Computed values

tetragonal Al3NiRh2 (P4/mmm)
functional: DFT-r2SCAN
calculated band gap: 0.00 eV

RhMn3Te8 (R-3m), sheet, 2 layers
functional: DFT-HSE06
calculated band gap: 0.00 eV

GaAl4P2Sb3 (Cm), (010) surface, 8.3 Å film
functional: HSE03
calculated band gap: 1.32 eV

cubic Mo3Ti (Fm-3m)
functional: r2SCAN+SOC
calculated band gap: 0.00 eV

monoclinic Zn2LiCu2Au4 (C2/m)
functional: DFT-HSE06
calculated band gap: 0.00 eV

Hf4ZrSe10 (C2/m), sheet, 2 layers
functional: TM
calculated band gap: 0.61 eV

Ge (P42/mnm)
functional: r2SCAN+D3(BJ)
calculated band gap: 1.21 eV

Sc3NiCu2 (Cmmm), (010) surface, 13.4 Å film
functional: r2SCAN+rVV10
calculated band gap: 0.00 eV

Pb2O3, (001)-oriented film, thickness t ≈ 9 Å
functional: DFT-r2SCAN
calculated band gap: 0.98 eV

monoclinic Al10Ga2As3P5Sb4 (Cm)
functional: WC
calculated band gap: 0.00 eV

tetragonal NiCaAsN (P4/nmm)
functional: DFT-HSE06
calculated band gap: 0.00 eV

orthorhombic PdNi2Fe2Mn2 (Imm2)
functional: DFT-PBEsol
remark: doubtful
calculated band gap: 0.00 eV

orthorhombic ScOBr (Pmmn), 2D sheet, 3L
functional: r2SCAN+D3(BJ)
remark: doubtful: the cell may not be fully relaxed
calculated band gap: 3.75 eV

hexagonal BaBrI (P-62m)
functional: DFT-HSE06
calculated band gap: 4.44 eV
observed: BaBrI (Pnma): optical gap = 5.3 eV (78 K)

orthorhombic Ni5AsTeSe (Cmcm)
functional: DFT (LDA)
calculated band gap: 0.00 eV

tetragonal TiZrO4 (I41md), (110)-oriented surface, 7.1 Å thick
functional: HSEsol
calculated band gap: 4.27 eV
observed: bulk TiZrO4 (alloy, Pbcn): band gap = 3.65 eV (diffuse reflectance at room temperature)

tetragonal Ga2MoTi3 (P4/mmm), (110)-oriented surface, 11.3 Å thick
functional: WC
calculated band gap: 0.00 eV

Zr4N5 (C2/m)
functional: DFT-r2SCAN
calculated band gap: 0.00 eV

orthorhombic NiLa2S (Cmcm), (001)-oriented surface, 8.2 Å thick
functional: HISS
calculated band gap: 0.00 eV

rhombohedral Nb2Ta2C3 (R-3m), (10-11)-oriented surface, 10.7 Å thick
functional: DFT-HSE06
calculated band gap: 0.00 eV

orthorhombic InLaOSe2 (Aem2)
functional: HISS
calculated band gap: 2.30 eV

MgPd5Ag4 (P4/mmm)
functional: DFT-r2SCAN
calculated band gap: 0.00 eV

orthorhombic ZrCuNaTe3 (Pnma), (100)-oriented surface, 14.7 Å thick
functional: DFT-HSE06
calculated band gap: 0.59 eV

La2AgSi2 (C2/m), (010) surface, 6.6 Å film
functional: DFT-PBEsol
calculated band gap: 0.00 eV